Calculations on C6TaV4W (P-6, hexagonal) (biaxially strained by -1.6% in the (0001) plane) with r2SCAN yield a volume per atom of 9.6 Å³/atom.
Calculations on MgO2Zn (P-6m2, hexagonal) (biaxially strained by -0.75% in the (10-10) plane) with SevenNet-l3i5+D3(BJ) (machine-learned potential) yield a volume per atom of 11.3 Å³/atom.
Calculations on Cd5Pd5Sr2 (P-6m2, hexagonal) with PBE yield a volume per atom of 22.1 Å³/atom.
With PBEsol, we obtain for Ag2PtZn (P4/mmm) a volume per atom of 15.5 Å³/atom.
With PBE, we obtain for MoN2Ti (P-3m1, trigonal) a volume per atom of 9.9 Å³/atom.
Calculations on CaCdO2 (P4/mmm, tetragonal) with SevenNet-l3i5 (machine-learned potential) yield a volume per atom of 14.8 Å³/atom.
With PBE, we obtain for N3Nb2Ta (Immm, orthorhombic) a volume per atom of 10.8 Å³/atom.
With PBEsol, we obtain for D022 tantalum trialuminide (I4/mmm, tetragonal) (uniaxial strain ε = -2% along [110]) a volume per atom of 15.4 Å³/atom. In the lab, unstrained TaAl3 (I4/mmm) shows a volume of 15.75 Å³/atom (293 K, diffraction).
Calculations on 2H-silicon carbide (uniaxial strain ε = +1% along [0001]) with Vashishta (force field) yield a volume per atom of 10.2 Å³/atom. As measured, unstrained SiC (P63mc) has a volume of 10.34 Å³/atom (diffraction).
Calculations on InLiSeTe (I2_12_12_1, orthorhombic) with PBE yield a volume per atom of 30.3 Å³/atom.
Calculations on In2Sb2SeTe5 (Cm, monoclinic) with PBEsol yield a volume per atom of 29.8 Å³/atom.
With MACE-MPA-0 (machine-learned potential), we obtain for manganese metal (Fm-3m, cubic) a volume per atom of 11.3 Å³/atom. When Mn (I-43m) is measured, the volume is 12.21 Å³/atom (298 K, diffraction).
With PBEsol, we obtain for L10 CoPt (P4/mmm, tetragonal) a volume per atom of 12.9 Å³/atom. In experiments on it, the volume is 13.34 Å³/atom (diffraction).
Calculations on scandium tantalate (Cmmm, orthorhombic) with PBEsol yield a volume per atom of 11.8 Å³/atom.
With PBEsol, we obtain for Sn2FeNbO6 (P4/mmm) a volume per atom of 12.0 Å³/atom.
Calculations on AlPt3Zn2 (P4/mmm, tetragonal) with PET-OMat-S (machine-learned potential) yield a volume per atom of 14.6 Å³/atom.
Calculations on D023 zirconium trialuminide (I4/mmm, tetragonal) with PET-MAD-S 1.6 (machine-learned potential) yield a volume per atom of 17.3 Å³/atom. In experiments on it, the volume is 17.26 Å³/atom (diffraction).
Calculations on Al3AsGa3Sb5 (P3m1, trigonal) with LDA yield a volume per atom of 27.4 Å³/atom.
Calculations on TiGe2O6 (C2) (-3% biaxial strain in the (010) plane) with rigid-ion Morse (force field) yield a volume per atom of 16.4 Å³/atom.
With PBEsol, we obtain for In2GaTe2Se (Immm) (+1.5% uniaxial strain along [010]) a volume per atom of 26.5 Å³/atom.
Calculations on A15 trichromium silicide (biaxially strained by -1% in the (110) plane) with PBEsol yield a volume per atom of 11.0 Å³/atom. Measurements on unstrained Cr3Si (Pm-3n) find a volume of 11.81 Å³/atom (diffraction).
Calculations on BaHf2O6Sr (P4/mmm, tetragonal) (uniaxial strain ε = +1.6% along [100]) with PBEsol yield a volume per atom of 14.2 Å³/atom.
Calculations on MoS4W (Pmma, orthorhombic) (at 4 GPa) with GFN1-xTB (tight binding) yield a volume per atom of 16.3 Å³/atom.
With EAM (force field), we obtain for B11 CuTi (at 6 GPa) a volume per atom of 14.1 Å³/atom. In experiments on CuTi (P4/nmm) at ambient pressure, the volume is 14.22 Å³/atom (diffraction).